Computed values

Al$_2$Cu$_3$Mg [#123] by r²SCAN → volume 14 Å³ per atom
V12Zn3Al [Pmmm] by r²SCAN → volume 14 Å³ per atom
AgRhHf$_4$ [#123] by r²SCAN → volume 20 Å³ per atom
Ga$_4$RhFeY$_2$ [#38] by r²SCAN → volume 18 Å³ per atom
AmZr2F12 [C2/m] by r²SCAN → volume 13 Å³ per atom
Na3MoBr7 [Cm] by r²SCAN+U+rVV10 → volume 33 Å³ per atom
MgCsAsO$_4$ [#148] by r²SCAN → volume 17 Å³ per atom
TaCoTe$_5$ [#63] by r²SCAN+rVV10 → volume 26 Å³ per atom
Y5ScIr6 [Cmmm] by r²SCAN → volume 19 Å³ per atom
Mo$_5$Nb$_6$Ta [#65] by r²SCAN → volume 17 Å³ per atom
Cs$_2$SiF$_6$ [#225] by r²SCAN → volume 19 Å³ per atom [measured: volume 19.52 Å³/atom (diffraction)]
Y4Pt2In5 [P2/m] by r²SCAN → volume 24 Å³ per atom
BeLiKCl$_4$ [#11] by r²SCAN → volume 23 Å³ per atom
C22H30NiS4 [P-1] by r²SCAN+rVV10 → volume 10 Å³ per atom
Nb2Cu2GeSi [P4mm] by r²SCAN → volume 14 Å³ per atom
Ga$_4$Ni$_4$Ca$_3$ [#217] by r²SCAN → volume 18 Å³ per atom
Cu2BrCl3 [C2/m] by r²SCAN+rVV10 → volume 22 Å³ per atom
Cu$_2$ScCaGe$_2$ [#164] by r²SCAN → volume 18 Å³ per atom
GaNiHf [#189] by r²SCAN → volume 15 Å³ per atom
GaPt$_6$Hf [#123] by r²SCAN → volume 16 Å³ per atom
NiSc$_6$P$_2$ [#189] by r²SCAN → volume 19 Å³ per atom
AlTlP$_2$S$_7$ [#5] by r²SCAN → volume 24 Å³ per atom
Zn$_4$AuHf$_5$ [#123] by r²SCAN → volume 18 Å³ per atom
Y8CAs3Se4 [R-3m] by r²SCAN → volume 23 Å³ per atom